Computed values

| crystal | symmetry | case | measured | method | remark | VBM depth below vacuum [eV] |
|---|---|---|---|---|---|---|
| rhombohedral Bi2Te2Se | R-3m, #166 | ultrathin sheet, number of layers: 3 | - | SCAN | - | 5.08 |
| orthorhombic Ca2SnO4 | Pbam, #55 | (100) face, slab thickness = 8.6 Å | - | PBE+rVV10L | - | 5.63 |
| CuGaO2 | Pna21 | (100) surface, 13.3 Å film | - | hybrid DFT (HSE06) | - | 5.66 |
| tetragonal SrPbZrTiO6 | I-4, #82 | (100) face, slab thickness = 5.7 Å | - | DFT (r2SCAN) | - | 5.04 |
| hexagonal WS2 | P63/mmc, #194 | ultrathin sheet, 1 monolayer | WS2 (R3m): ionisation energy = 5.74 eV (film, 1 layer) | DFT (LDA) | - | 5.95 |
| rutile (TiO2) | - | (100) face, slab thickness = 6.9 Å | TiO2 (P42/mnm): ionisation energy = 8.2 eV ((110) face) | DFT-PBEsol | - | 7.82 |
| rhombohedral Sc2Se2Te | R-3m, #166 | ultrathin sheet, 1 monolayer | - | rVV10 | - | 5.77 |
| trigonal HfSSe | P-3m1, #164 | ultrathin sheet, number of layers: 3 | - | DFT-PBEsol | doubtful | 5.97 |
| monoclinic ordered BiBr0.5I2.5 | Cm, #8 | ultrathin sheet, 1 monolayer | - | r2SCAN+rVV10 | doubtful | 6.84 |
| monoclinic Li2HfO3 | C2/m, #12 | (100) face, slab thickness = 4.7 Å | - | DFT-PBEsol | - | 5.84 |
| monoclinic In4TeSeS2 | Cm, #8 | ultrathin sheet, 1 monolayer | - | r2SCAN+D3(BJ) | doubtful | 5.87 |
| trigonal ordered In0.5Ga0.5S | P-3m1, #164 | ultrathin sheet, number of layers: 3 | - | rev-vdW-DF2 | doubtful | 6.01 |
| w-BN | P63mc | (10-10) surface, 4.4 Å film | - | HSEsol | - | 6.56 |
| In2GaSb3Te9 | - | ultrathin sheet | - | rSCAN | doubtful | 5.28 |
| 1T-HfSe2 | P-3m1 | sheet, 2 layers | - | HSE06@PBE | - | 5.98 |
| Cr4O4Br3Cl | - | ultrathin sheet | - | DFT (r2SCAN) | doubtful | 6.05 |